Simulation summary

titanium selenide (Ti3Se) (Cmcm) by MACE-MPA-0 (machine-learned potential) → cell volume per atom 16.4 Å3/atom
strontium manganese oxide (Sr2MnO3) (C2/c) by rigid-ion Morse (force field) (remark: not the ground state) → cell volume per atom 16.0 Å3/atom
CdHg3PbSe5 (Imm2) by PBEsol → cell volume per atom 30.6 Å3/atom
CHf2Sb (P6_3/mmc) by PBEsol → cell volume per atom 16.9 Å3/atom
strontium silver antimonide (Sr2AgSb) (Fm-3m) by PET-OMat-S (machine-learned potential) → cell volume per atom 31.9 Å3/atom
GeMg4O8Si (F-43m), biaxial ε∥ = -1.5%, (001) plane by HSE06 → cell volume per atom 9.5 Å3/atom
Ta-Al-Ga compound Ta16AlGa (C2/m), at p = 7.5 GPa by r²SCAN → cell volume per atom 17.2 Å3/atom
wurtzite CdTe, biaxial ε∥ = +1.6%, (10-10) plane by PBEsol → cell volume per atom 34.4 Å3/atom [experimental value: unstrained CdTe (F-43m): volume 34.01 Å³/atom (diffraction)]
hafnium titanium carbide (HfTi2C2) (P6_3/mmc) by MACE-MPA-0 (machine-learned potential) → cell volume per atom 13.6 Å3/atom
V-Rh-Co-Ir compound VRhCoIr (Pmmm), biaxial ε∥ = -1.6%, (001) plane by PBEsol → cell volume per atom 12.3 Å3/atom
SiSn (P3m1) by GFN1-xTB (tight binding) → cell volume per atom 27.5 Å3/atom
C12H28NiP2Se4 (P21/c), at 1.5 GPa by r2SCAN+rVV10 → cell volume per atom 9.5 Å3/atom [experimental value: C12H28NiP2Se4 (P21/c) at ambient pressure: volume 10.85 Å³/atom (100 K, diffraction)]
Co-Pt-Pd compound CoPt2Pd3 (R32) by PBEsol → cell volume per atom 14.2 Å3/atom
barium calcium tin oxide (BaCaSn2O6) (Amm2) by r²SCAN → cell volume per atom 13.6 Å3/atom
AlAs2Ba4InSn2 (Pm) by PET-OMAD-S (machine-learned potential) → cell volume per atom 35.5 Å3/atom
Ga3Al3As2Sb4 (P3m1) by PET-OMat-S+D3(BJ) (machine-learned potential) → cell volume per atom 27.1 Å3/atom
C12H16Cl2AuN4O2 (P-1), biaxial ε∥ = +1.6%, (001) plane by r2SCAN+D3(BJ) → cell volume per atom 10.2 Å3/atom
C14H8S6 (P2_1/c), at p = 1 GPa by r2SCAN+D4 → cell volume per atom 12.1 Å3/atom [experimental value: C14H8S6 (P21/c) at ambient pressure: volume 13.42 Å³/atom (298 K, diffraction)]
Pd (Fm-3m) by PET-MAD-S 1.6 (machine-learned potential) → cell volume per atom 14.9 Å3/atom [experimental value: volume 14.75 Å³/atom (diffraction)]
sodium indium iodide (NaIn4I5) (R-3m) by PBEsol → cell volume per atom 38.3 Å3/atom
Mo-Ir compound MoIr5 (Cmmm) by PET-OMat-S (machine-learned potential) → cell volume per atom 14.6 Å3/atom
tantalum chromium carbide (Ta4CrC4) (I4/m) by r²SCAN (remark: doubtful: a missing or small moment may come from starting with too little spin, or none) → cell volume per atom 11.6 Å3/atom
titanium manganese telluride (TiMn2Te6) (P-3m1) by rev-vdW-DF2 → cell volume per atom 25.5 Å3/atom
zircon-type LuVO4 (I41/amd) by PBEsol+U → cell volume per atom 12.8 Å3/atom [experimental value: volume 12.80 Å³/atom (298 K, diffraction)]
Mg3MnN2O (P4/mmm) by HSE06 (remark: doubtful) → cell volume per atom 11.3 Å3/atom
F2KO8RbSe2 (P1), biaxial ε∥ = -1%, (010) plane by PET-MAD-S 1.6 (machine-learned potential) → cell volume per atom 15.9 Å3/atom
Sc-Ni-Pt-Cu compound Sc6NiPt3Cu6 (P-6) by r²SCAN → cell volume per atom 16.8 Å3/atom
cadmium mercury telluride (Cd3HgTe4) (R3m) by PBEsol → cell volume per atom 34.4 Å3/atom
AgB2CuSe4 (I-4) by BEEF-vdW → cell volume per atom 18.9 Å3/atom
cadmium bismuth sulfide (CdBi2S4) (R-3m), under uniaxial strain of +1.5% in the [1-100] direction by r2SCAN+D3(BJ) → cell volume per atom 24.4 Å3/atom
Hf2S2Se4V (P3m1) by rev-vdW-DF2 → cell volume per atom 22.3 Å3/atom
lead mercury tin sulfide (Pb2HgSnS4) (R-3m) by r²SCAN → cell volume per atom 24.6 Å3/atom